DFT-r2SCAN predicts that SnAu5 in F-43m has a mean density of states in a window of roughly ±0.2 eV centred on EF of 0.520 states/eV per atom.
RPBE predicts that AlCu3 in No. 47 (at the lattice parameters of NiCu3) has a mean density of states in a window of roughly ±0.2 eV centred on EF of 0.284 states/eV per atom.
BLYP gives hcp Y in No. 194 (under 1.5 GPa) a mean density of states in a window of roughly ±0.2 eV centred on EF of 1.935 states/eV per atom, a Fermi velocity averaged over the Fermi surface of 2.619 10⁵ m/s, a direction-averaged Drude plasma frequency of 4.388 eV, an in-plane Drude plasma frequency of 3.715 eV, a bare c-axis plasma frequency ωp,c of 5.493 eV and a product of resistivity and electron mean free path, averaged over directions of 9.026 10⁻¹⁶ Ω m².
DFT-PBE gives B2 AuMg in No. 221 a mean density of states in a window of roughly ±0.2 eV centred on EF of 0.283 states/eV per atom, a Fermi velocity averaged over the Fermi surface of 12.99 10⁵ m/s, a direction-averaged Drude plasma frequency of 8.712 eV and a product of resistivity and electron mean free path, averaged over directions of 8.894 10⁻¹⁶ Ω m².
DFT-r2SCAN predicts that Ca2N in R-3m has a mean density of states in a window of roughly ±0.2 eV centred on EF of 0.268 states/eV per atom and a Fermi velocity averaged over the Fermi surface of 5.123 10⁵ m/s.
rev-vdW-DF2 gives fluorite-type SnO2 in No. 225 a mean density of states in a window of roughly ±0.2 eV centred on EF of 0.196 states/eV per atom, a Fermi velocity averaged over the Fermi surface of 1.638 10⁵ m/s and an E − E_rutile of 228.2 meV per atom.
DFT-r2SCAN predicts that HfTaNb2N4 in No. 99 has a mean density of states in a window of roughly ±0.2 eV centred on EF of 0.391 states/eV per atom.
PBE+SOC gives RuMg in No. 187 (remark: doubtful) a mean density of states in a window of roughly ±0.2 eV centred on EF of 1.026 states/eV per atom and a Fermi velocity averaged over the Fermi surface of 2.784 10⁵ m/s.
DFT-PBEsol gives A15 V3Sn a mean density of states in a window of roughly ±0.2 eV centred on EF of 1.471 states/eV per atom.
DFT-PBEsol gives B2 HfRu a mean density of states in a window of roughly ±0.2 eV centred on EF of 0.216 states/eV per atom, a Fermi velocity averaged over the Fermi surface of 6.587 10⁵ m/s, a direction-averaged Drude plasma frequency of 4.411 eV and a product of resistivity and electron mean free path, averaged over directions of 20.78 10⁻¹⁶ Ω m².
DFT (LDA) predicts that AuInBi in No. 129 (at the lattice parameters of AuInSb) has a mean density of states in a window of roughly ±0.2 eV centred on EF of 0.380 states/eV per atom.
Experimentally, unstrained Li (Im-3m) has a plasma energy of 6.4 eV (by fitting optical data) and a plasma energy of 6.4 eV (Drude fit to optical data). DFT-PBE gives bcc Li (under biaxial strain of -2.25% in the (111) plane, other dimensions fixed) a mean density of states in a window of roughly ±0.2 eV centred on EF of 0.476 states/eV per atom, a Fermi velocity averaged over the Fermi surface of 8.335 10⁵ m/s, a direction-averaged Drude plasma frequency of 6.824 eV, an in-plane Drude plasma frequency of 6.855 eV, a bare c-axis plasma frequency ωp,c of 6.761 eV and a product of resistivity and electron mean free path, averaged over directions of 9.132 10⁻¹⁶ Ω m².